## Sr2CuSbI2 (R3m)
r2SCAN+rVV10 results
cell volume per atom: 34.8 Å³/atom

## sodium iodide (NaI) (F4̄3m)
r2SCAN+rVV10 results
cell volume per atom: 43.3 Å³/atom
measured: NaI (Fm-3m): volume 33.90 Å³/atom (diffraction)